formula & symmetry & functional & remark & result & observed \\
\hline
Ca$_{2}$SrN$_{2}$ & P$\bar{3}$m1 & r2SCAN+rVV10 & - & magnetization M 0.0 Bohr magnetons per atom & - \\
Pr$_{2}$PbSi$_{2}$Se$_{8}$ & Cc & GW (G0W0@HSE06) & 4f levels left out & calculated VBM–CBM gap 3.1 eV & - \\
vanadium(II) oxide (VO) & Pmmn & r2SCAN+U & - & ρ 5.55 g/cm³; energy above the convex hull of competing phases -2 meV/atom & VO (Fm-3m): density = 5.55 g/cm³ (298 K) \\
Sr$_{3}$Se$_{2}$O$_{6}$Cl$_{2}$ & C2 & r2SCAN meta-GGA & - & magnetization M 0.0 Bohr magnetons per atom & - \\
ZnCd$_{3}$Te$_{4}$ & I$\bar{4}$2m & r2SCAN+rVV10 & - & ρ 5.77 g/cm³; energy above the convex hull of competing phases 4 meV/atom; E$_{coh}$ per atom 2.48 eV atom⁻¹ & - \\
rock-salt YS & Fm-3m & r2SCAN meta-GGA & - & ρ 4.76 g/cm³; E$_{coh}$ per atom 5.80 eV atom⁻¹; electronic DOS g(E$_{F}$) 0.448 per eV per atom & density = 4.95 g/cm³ (cubic, theoretical density) \\
ScTi2Al5 & I4/mmm & the RPA on formation and cohesion (on r2SCAN's orbitals) & from hcp Ti & ΔE$_{f}$^RPA -0.446 eV atom⁻¹ & - \\
hafnium digermanide (HfGe$_{2}$) & Cmcm & r2SCAN meta-GGA & - & rigidity modulus 74 GPa; elastic modulus 185 GPa & - \\
lanthanum orthoborate (LaBO$_{3}$) & Pnma & HSE06 hybrid DFT & - & heat of formation -3.2 eV atom⁻¹ & - \\
gadolinium digermanate (Gd$_{2}$Ge$_{2}$O$_{7}$) & P1 & r2SCAN meta-GGA & - & average volume per atom 13 Å^3/atom & volume = 13.02 Å³/atom (diffraction) \\
CdCuP(210) slab & F$\bar{4}$3m & r2SCAN meta-GGA & perhaps lowered by a distortion & surface energy γ 0.4 J/m^2 & - \\
yttrium hafnate pyrochlore & - & the RPA on formation and cohesion (on r2SCAN's orbitals) & - & RPA cohesive energy 7.34 eV atom⁻¹; ΔE$_{f}$^RPA -3.85 eV atom⁻¹ & - \\
GaV$_{4}$C$_{2}$(10$\bar{1}$0) slab & P6$_{3}$/mmc & r2SCAN meta-GGA & - & E$_{vac}$ − E$_{F}$ 4.4 eV & - \\
BeK$_{2}$S$_{2}$ & Ibam & r2SCAN+rVV10 & - & average volume per atom 23 Å^3/atom & - \\
GaSI & Pnnm & G0W0@r2SCAN & - & calculated minimum direct gap minus fundamental gap from G0W0, excluding exciton binding 0.00 eV & - \\
Mg$_{2}$BaSb$_{2}$ & P$\bar{3}$m1 & HSE06 hybrid DFT & - & calculated smallest direct gap 2.11 eV & - \\